We ran r2SCAN on B2 cobalt aluminide in #221 and found that its electronic DOS in a window of about ±0.2 eV centered on the Fermi energy is 0.379 states/eV per atom and its Fermi-surface average of v_F is 3.442 10⁵ m/s.

We ran r2SCAN on Nb3Sb in Pm-3n and found that its lowest optical phonon frequency at Γ (imaginary shown as negative) is 111.5 1/cm.

We ran LDA on Sc2CaSnO6 in #146 (remark: doubtful: it includes the strain energy of another functional's geometry) and found that its ΔE_f is -3.3 eV/atom.

We ran PET-MAD-S 1.6+D3(BJ) (machine-learned potential) on BaLiTeF in #129 and found that its shear modulus (VRH average) is 25.63 GPa, its VRH-averaged elastic modulus E is 63.36 GPa, its c11 is 85.31 GPa, its c12 is 14.56 GPa, its c13 is 28.18 GPa and its c33 is 51.95 GPa.

We ran PET-OMAD-S+D3(BJ) (machine-learned potential) on Cu4OS in #215 (uniaxially strained by +2% along [111]) and found that its strain energy is -1.122 meV/atom and its tension-positive uniaxial stress is -1.278 GPa.

We ran LDA on In2AsSb in #156 and found that its lowest optical phonon frequency at Γ (imaginary shown as negative) is 33.34 1/cm.

When a 2D sheet of Be2SnSe6O is calculated with PBEsol+D3(BJ), the E_vac − E_CBM is 4.7 eV.

When GaAlAs2 in Cm (-1.6% uniaxial strain along [100]) is calculated with PW91, the electron effective mass is 0.08 mₑ.

When BiAlO3 in #140 is calculated with r2SCAN, the ΔE_f is -2.2 eV/atom.

We ran B3LYP+D3(BJ)-ATM on rhombohedral Ba2BiTaO6 (+1.6% equibiaxial strain in (0001)) and found that its computed direct band gap is 3.981 eV. In experiments on Ba2BiTaO6 (R-3), the band gap is 3.2 eV (film, 40 nm, optical absorption).

When SiGe in #166 (+0.5% equibiaxial strain in (0001)) is calculated with GFN1-xTB (tight binding), the mean atomic volume is 23 Å^3/atom.

We ran rev-vdW-DF2 on NbSbBr in #187 (-0.5% equibiaxial strain in (0001)) and found that its unit cell dimension a is 3.285 Å, its c lattice constant is 15.01 Å, its ρ_calc is 6.974 g/cm^3, its mean nearest-neighbor separation is 2.792 Å, its d_min(Br–first shell) is 2.679 Å and its maximum distance from Br to its first-shell neighbors is 2.679 Å.

When Nb2WMoSe8 in #44 (ε_biax = -4.5% in the (010) plane, all other strains zero) is calculated with PBE+D3(BJ), the mean nearest-neighbor separation is 2.533 Å, the d_min(Nb–first shell) is 2.553 Å and the maximum distance from Nb to its first-shell neighbors is 2.555 Å.

When HfTi3AlN3 in #164 (uniaxially strained by +1% along [0001]) is calculated with PBE, the mean atomic volume is 12 Å^3/atom.

We ran PBEsol on beta-titanium (pressure: 1.5 GPa) and found that its electronic DOS in a window of about ±0.2 eV centered on the Fermi energy is 2.127 states/eV per atom and its Fermi-surface average of v_F is 3.141 10⁵ m/s.

When Ge3Si in P3m1 (-1.5% uniaxial strain along [0001], other dimensions held) is calculated with PBEsol, the computed bandgap energy is 0.0 eV.